DFT (PBEsol) run on C2 In2 Ti1 V3 (P3m1) finished: minimum optical phonon frequency ω_min at the Γ point (imaginary modes negative) = 68.61 cm⁻¹, phonon resistivity ρph perpendicular to c at T = 300 K = 32.30 uOhm cm, c-axis electron-phonon resistivity at 300 K = 49.76 uOhm cm, total EPC strength λ = 0.201, mean free path of electrons at 300 K = 7.562 nm
DFT (PBEsol) run on pyrite FeS2 (Pa-3), at 5 GPa finished: minimum optical phonon frequency ω_min at the Γ point (imaginary modes negative) = 228.4 cm⁻¹, directionally averaged lattice thermal conductivity κL at 300 K = 60.80 W/m-K, Tr(κL)/3 at 300 K with zero isotopic mass variance = 66.37 W/m-K [measured: FeS2 (Pa-3) at ambient pressure: thermal conductivity 47.8 W/(m K) (single crystal, 295 K)]
PET-MAD-S 1.6 (machine-learned potential) run on Mo1 V2 W1 (Fm-3m) finished: minimum optical phonon frequency ω_min at the Γ point (imaginary modes negative) = 176.2 cm⁻¹
PET-OMAD-S+D3(BJ) (machine-learned potential) run on Mg3 S1 Te2 (P-3m1), +2% equibiaxial strain in (10-10), other strain components zero finished: minimum optical phonon frequency ω_min at the Γ point (imaginary modes negative) = 71.94 cm⁻¹
DFT (PBEsol) run on Al5 As3 Bi3 In1 (P3m1), with the lattice vectors of InAl5As3Sb3 finished: minimum optical phonon frequency ω_min at the Γ point (imaginary modes negative) = 22.54 cm⁻¹
DFT (PBEsol) run on CaZrPbO5 (P-1), +2.4% uniaxial strain along [100] finished: minimum optical phonon frequency ω_min at the Γ point (imaginary modes negative) = 60.51 cm⁻¹, mean clamped-ion dielectric constant = 5.398, isotropically averaged refractive index n(λ → ∞) = 2.323
GFN1-xTB (tight binding) run on wurtzite SiGe (P63mc), at 2 GPa finished: minimum optical phonon frequency ω_min at the Γ point (imaginary modes negative) = 58.58 cm⁻¹
B3LYP run on tungsten trioxide (WO3) (P-421m), biaxial ε∥ = +1.5%, (001) plane finished: minimum optical phonon frequency ω_min at the Γ point (imaginary modes negative) = 64.09 cm⁻¹
DFT (PBEsol) run on Ti2Co (I4/mcm), on the lattice of Zr2Co finished: minimum optical phonon frequency ω_min at the Γ point (imaginary modes negative) = -65.23 cm⁻¹
DFT (PBEsol) run on Na2 Rb2 Se1 Te1 (P4mm), with the lattice vectors of K2Na2SeTe finished: minimum optical phonon frequency ω_min at the Γ point (imaginary modes negative) = 57.30 cm⁻¹, mean clamped-ion dielectric constant = 4.228, isotropically averaged refractive index n(λ → ∞) = 2.056, extraordinary minus ordinary refractive index = -0.015
N12 run on Cd1 Hg5 S2 Te4 (P3m1) finished: minimum optical phonon frequency ω_min at the Γ point (imaginary modes negative) = 16.41 cm⁻¹
DFT (r2SCAN) run on In1 Sb1 Sn1 (P63mc), [0001] axis strained uniaxially by -1.2% finished: minimum optical phonon frequency ω_min at the Γ point (imaginary modes negative) = 47.02 cm⁻¹